Simulation summary

[rigid-ion Morse (force field)] ZnMg3O4 (space group P-6m2), -0.75% biaxial strain in the (0001) plane: V/N = 11 Å³ per atom
[r2SCAN] Au2BaBAs (space group I4mm): V/N = 24 Å³ per atom
[r2SCAN] SrZnCdF6 (space group P312), +1% biaxial strain in the (0001) plane: V/N = 15 Å³ per atom
[PET-OMat-S (machine-learned potential)] In4GaP5 (space group I-4) (remark: without LO-TO splitting): highest optical phonon frequency at Γ = 338 1/cm
[MACE-MPA-0 (machine-learned potential)] Eu4MgSe2Te3 (space group R3m) (remark: without LO-TO splitting): highest optical phonon frequency at Γ = 209 1/cm
[HSE06] ScZrSi2As2 (space group P4mm) (remark: without LO-TO splitting): highest optical phonon frequency at Γ = 296 1/cm
[r²SCAN+rVV10] AuAgPd2 (space group P2/m): density of states within about 0.4 eV of the Fermi energy = 0.598 states/eV per atom
[OFR2] BeZn4SSe4 (space group R3m): V/N = 21 Å³ per atom
[HSE06] L12 Pd3Pt (space group Pm-3m): formation energy from the elements = 0.0 eV atom⁻¹
[r2SCAN] wurtzite AlP, +1% biaxial strain in the (0001) plane: energy relative to the unstrained structure = 2.590 meV per atom, ⟨σ∥⟩ (tension positive) = 2.007 GPa
[M06] Al2GaInP2Sb2 (space group P2): calculated direct gap Eg,dir = 1.405 eV
[HSE06] Ga2AgHf (space group P4/mmm): formation energy from the elements = -0.3 eV atom⁻¹
[PET-OMAD-S+D3(BJ) (machine-learned potential)] AlGa2NP2 (space group P3m1), +1% biaxial strain in the (0001) plane: V/N = 17 Å³ per atom
[PET-MAD-S 1.6 (machine-learned potential)] Al2GaP3 (space group P31m): directionally averaged lattice thermal conductivity κL at 300 K = 41.47 W/mK, κph(300 K) perpendicular to the c axis = 43.56 W/mK, κL along the c axis at 300 K = 37.30 W/mK, mean κ_lat of the monoisotopic crystal at T = 300 K = 42.43 W/mK
[PET-OMat-S (machine-learned potential)] PbAu (space group P21/m): V/N = 25 Å³ per atom
[r2SCAN] AlAgS2 (space group Pna21), at 6 GPa: calculated direct gap Eg,dir = 2.914 eV; vs observed: AlAgS2 (I-42d) at ambient pressure: band gap = 3.19 eV (single crystal, 300 K, thermoreflectance)
[AM05] In3PS3 (space group Cm): V/N = 27 Å³ per atom
[r2SCAN] chalcopyrite InLiTe2: lowest zone-center optical phonon frequency (negative if imaginary) = 45.92 1/cm, average ε∞ = 6.387, directionally averaged long-wavelength refractive index = 2.527
[HSE06] V2GaC (space group R3m): calculated bandgap energy = 0.0 eV
[SevenNet-0 (machine-learned potential)] Ti5NbC3 (space group P31m): bulk elastic modulus = 139 GPa
[PBEsol] CoLi2Sr2O2S2 (space group I4/mmm), +1.5% uniaxial strain along [001], other dimensions held: density of states within about 0.2 eV of the Fermi energy = 0.285 states/eV per atom, electron spin polarization in an energy window around EF = -69.27 %, max. atomic spin moment ms = 1.629 Bohr magnetons, energy relative to the unstrained structure = 1.028 meV per atom, applied uniaxial stress (σ > 0 for tension) = 1.473 GPa
[rVV10] AsOF (space group Pna21) (remark: doubtful: it relaxed to a cell whose proportions differ from the given one's by over 8%; without LO-TO splitting): highest optical phonon frequency at Γ = 727 1/cm
[HSE06] Sr2Ca2Mg2SbAsP2 (space group Cm): ω_max(Γ) of the simulation cell = 304.6 1/cm, enthalpy of mixing ΔH_mix from the Cm end members Sr2Ca2Mg2AsP3 and Sr2Ca2Mg2Sb3As = 13.44 meV per atom
[HSE06] Sn3PbSSe2Te (space group Pmm2): V/N = 29 Å³ per atom